DFT results

According to DFT (r2SCAN), RbLi2SbS4 (I-42m) has a bulk modulus of 27 GPa, a G of 14 GPa and a Young's modulus of 36 GPa.
According to DFT (PBEsol), ThIr2P2 (P4/nmm) has a bulk modulus of 223 GPa, a G of 82 GPa and a Young's modulus of 219 GPa.
According to DFT (r2SCAN), LuPtSn (#189) has a bulk modulus of 126 GPa, a G of 61 GPa and a Young's modulus of 158 GPa.
At the DFT (r2SCAN) level, Sc<sub>3</sub>Ru<sub>2</sub>Si<sub>3</sub> (#63) shows a bulk modulus of 137 GPa, a G of 79 GPa and a Young's modulus of 198 GPa.
At the DFT (r2SCAN) level, Ti3AlB2 (Pmmm) shows a bulk modulus of 160 GPa, a G of 110 GPa and a Young's modulus of 269 GPa.
Experimentally, CdSe (Fm-3m) has a bulk modulus of 74 GPa (6-coordinate, high-pressure phase). Experimentally, CdSe (P63mc) has a shear modulus of 15.3 GPa and a Young's modulus of 50 GPa. At the r²SCAN+rVV10 level, CdSe (Fm-3m) shows a bulk modulus of 74 GPa, a G of 36 GPa and a Young's modulus of 92 GPa.
According to DFT (r2SCAN), KLiBe<sub>2</sub>H<sub>6</sub> (#5) has a bulk modulus of 21 GPa, a G of 15 GPa and a Young's modulus of 36 GPa.
According to DFT (r2SCAN), ScPtSi (#62) has a bulk modulus of 161 GPa, a G of 67 GPa and a Young's modulus of 177 GPa.
At the r²SCAN+U level, FeCrO<sub>3</sub> (#148) shows a bulk modulus of 222 GPa, a G of 103 GPa and a Young's modulus of 267 GPa.
At the DFT (r2SCAN) level, BaSrTi<sub>2</sub>N<sub>4</sub> (#99) shows a bulk modulus of 118 GPa, a G of 52 GPa and a Young's modulus of 137 GPa.
According to DFT (r2SCAN), BaBe<sub>2</sub>(BO<sub>3</sub>)<sub>2</sub> (#12) has a bulk modulus of 87 GPa, a G of 41 GPa and a Young's modulus of 105 GPa.
According to DFT (r2SCAN), Sc5Sn3 (P63/mcm) has a bulk modulus of 77 GPa, a G of 56 GPa and a Young's modulus of 135 GPa.
According to DFT (r2SCAN), EuFeC<sub>2</sub> (#38) has a bulk modulus of 106 GPa, a G of 77 GPa and a Young's modulus of 187 GPa.
Experiment gives InN (Fm-3m) a bulk modulus of 170 GPa (rocksalt). At the DFT (r2SCAN) level, rocksalt InN shows a bulk modulus of 186 GPa, a G of 110 GPa and a Young's modulus of 275 GPa.
At the r²SCAN+rVV10 level, CaMg<sub>2</sub>Sb<sub>2</sub> (#164) shows a bulk modulus of 45 GPa, a G of 30 GPa and a Young's modulus of 74 GPa.
According to DFT (r2SCAN), BaLa<sub>2</sub>ThO<sub>6</sub> (#164) has a bulk modulus of 120 GPa, a G of 47 GPa and a Young's modulus of 126 GPa.
According to r²SCAN+rVV10, BeP<sub>2</sub>O<sub>5</sub>F<sub>2</sub> (#199) has a bulk modulus of 6 GPa, a G of 5 GPa and a Young's modulus of 11 GPa.
At the DFT (r2SCAN) level, VSiB (Cmcm) shows a bulk modulus of 239 GPa, a G of 204 GPa and a Young's modulus of 476 GPa.
At the DFT (r2SCAN) level, Rh<sub>3</sub>Be<sub>4</sub> (#148) shows a bulk modulus of 210 GPa, a G of 89 GPa and a Young's modulus of 234 GPa.
Experimentally, LaSn3 (Pm-3m) has a bulk modulus of 51.5 GPa (295 K, from elastic constants of the neutron phonon dispersion) and a Young's modulus of 64 GPa (nanoindentation). According to DFT (r2SCAN), L12 LaSn<sub>3</sub> (#221) has a bulk modulus of 59 GPa, a G of 24 GPa and a Young's modulus of 64 GPa.
According to r²SCAN+U, O3-NaFeO<sub>2</sub> has a bulk modulus of 128 GPa, a G of 81 GPa and a Young's modulus of 200 GPa.
At the DFT (r2SCAN) level, Mn<sub>2</sub>BeB<sub>2</sub> (#127) shows a bulk modulus of 301 GPa, a G of 242 GPa and a Young's modulus of 572 GPa.
At the DFT (r2SCAN) level, NbCoSi (#62) shows a bulk modulus of 235 GPa, a G of 141 GPa and a Young's modulus of 352 GPa.
According to r²SCAN+U, MnTi<sub>6</sub>TeO<sub>16</sub> (#47) has a bulk modulus of 215 GPa, a G of 108 GPa and a Young's modulus of 278 GPa.
According to r²SCAN+rVV10, Y<sub>3</sub>Ag<sub>3</sub>Sn<sub>2</sub>Se<sub>8</sub> (#166) has a bulk modulus of 62 GPa, a G of 24 GPa and a Young's modulus of 64 GPa.